First-principles data

According to DFT-LDA, Y2MnNi4P3 (space group P-4m2, #115) (remark: doubtful: it includes the strain energy of another functional's geometry) has a formation energy per atom of -0.94 eV atom⁻¹.
At the rVV10 level, BaSbSe2F (space group P21/c) shows an average volume per atom of 28.2 Å3/atom. In experiments on BaSbSe2F (P-1), the volume is 26.88 Å³/atom (293 K, diffraction).
At the GGA-PBEsol level, CaGeAs2 (space group I-42d, #122) shows an average volume per atom of 24.9 Å3/atom.
According to optPBE-vdW, Ru2RhAl (space group P4/mmm) has a formation energy per atom of -0.11 eV atom⁻¹.
According to GGA-PBEsol, K2NaUI6 (space group Fm-3m, #225) has an average volume per atom of 45.3 Å3/atom.
At the r²SCAN level, Zn4NiMnGa2 (space group P4/mmm, #123) (remark: not the ground state) shows a near-Fermi-level density of states (DOS, window half-width ≈ 0.2 eV) of 0.412 states/eV per atom, a spin polarization around the Fermi energy of -29.85 % and a largest local magnetic moment (spin contribution) of 3.929 μB.
According to BEEF-vdW, TaFeNi2 (space group Amm2, #38) has an average volume per atom of 12.5 Å3/atom.
According to PET-MAD-S 1.6 (machine-learned potential), Na2AlF5 (space group Immm, #71) (on the lattice of Ag2AlF5) has a GH of 25.67 GPa, a Hill Young's modulus EH of 62.70 GPa, a Poisson's ratio (Voigt–Reuss–Hill average) of 0.221, an aggregate compressional wave velocity VP of 5.151 km s⁻¹, a vt (polycrystal) of 3.082 km s⁻¹ and a Debye temperature derived from elastic moduli of 432.9 K.
At the SCAN0 level, ZrTe (space group I4_1md, #109) shows an average volume per atom of 23.6 Å3/atom. When ZrTe (P-6m2) is measured, the volume is 23.63 Å³/atom (diffraction).
According to HSE12, FeCo4Ni8 (space group C2/m, #12) (at 6 GPa) has a near-Fermi-level density of states (DOS, window half-width ≈ 0.4 eV) of 0.284 states/eV per atom, a spin polarization around the Fermi energy of -32.94 % and a largest local magnetic moment (spin contribution) of 3.365 μB.
According to r²SCAN, HfNi4Zn (space group F-43m) has a formation energy per atom of -0.41 eV atom⁻¹.
According to GGA-PBEsol, Ba2Li2HfS5 (space group C2/m, #12) has an electron effective mass of 0.43 m_e.
According to GGA-PBEsol, BaSrZrMnO6 (space group F-43m, #216) (spins up-up-down) has a nearest-neighbor distance averaged over all atoms of 2.100 angstrom.
At the GGA-PBEsol level, powellite (CaMoO4) (+6.75% shear strain between [110] and [001]) (remark: doubtful) shows a hole eff. mass (directional harmonic avg.) of 2.116 m_e.
According to HSE, chalcopyrite AgInTe2 (at 1 GPa) has an average volume per atom of 33.4 Å3/atom. As measured, AgInTe2 (I-42d) at ambient pressure has a volume of 33.02 Å³/atom (diffraction).
According to MS1, Ba2NiO4 (space group Fd-3m) has a largest local magnetic moment (spin contribution) of 1.578 μB.
At the GGA-PBEsol level, CaGeS2 (space group Fd-3m, #227) (remark: without LO-TO splitting) shows a highest optical phonon frequency at Γ of 259 cm-1.
At the r2SCAN+D3(BJ) level, C7H5NTe5 (space group P-1) shows a formation energy per atom of 0.34 eV atom⁻¹.
At the PET-OMat-S (machine-learned potential) level, NbTi3P2 (space group I4mm) shows a frequency of the lowest Γ-point optical mode (negative values denote imaginary frequencies) of 132.5 cm-1.
At the DFT-LDA level, TaRuCoGa (space group F-43m, #216) (-1% biaxial strain in the (111) plane) shows a total magnetic moment per atom of 0.16 μ_B/atom.
At the TPSS level, Ca3Au2AgTl3 (space group P-62m, #189) shows a computed energy band gap of 0.00 eV.
At the DFT-LDA level, Ca2Ni4AgBi3 (space group P-4m2) shows an average volume per atom of 19.5 Å3/atom.
At the r2SCAN+rVV10 level, MoCo6Ti5 (space group Cmmm, #65) shows a near-Fermi-level density of states (DOS, window half-width ≈ 0.4 eV) of 0.560 states/eV per atom, a spin polarization around the Fermi energy of 58.44 % and a largest local magnetic moment (spin contribution) of 1.526 μB.
According to GGA-PBEsol, LiScNiSi (space group F-43m, #216) has a frequency of the lowest Γ-point optical mode (negative values denote imaginary frequencies) of 218.0 cm-1.
At the HSE level, TiSnO4 (space group I-4m2, #119) shows a computed energy band gap of 3.93 eV.
At the r2SCAN+D3(BJ) level, Li3BiSe4 (space group I-42m) shows a hole eff. mass (directional harmonic avg.) of 0.493 m_e.
At the WC level, Zr4NiGa (space group P4/mcc) (at 12 GPa) shows a near-Fermi-level density of states (DOS, window half-width ≈ 0.4 eV) of 1.137 states/eV per atom.
According to GGA-PBEsol, In3GaP4 (space group Amm2, #38) has an electron effective mass of 0.06 m_e.
According to vdW-DF-cx, ZrIr2Pt (space group P4/mmm, #123) has a formation energy per atom of -0.86 eV atom⁻¹.
At the LAK level, TaRu2 (space group P6_422, #181) shows a computed energy band gap of 0.00 eV.
At the DFT-LDA level, C14H8Se2 (space group P2_1/c, #14) (on the lattice of C14H8S2) shows an electron effective mass of 1.93 m_e.
At the DFT-LDA level, Sc5Ni (space group C2/m) (at 8 GPa) shows a near-Fermi-level density of states (DOS, window half-width ≈ 0.2 eV) of 1.220 states/eV per atom.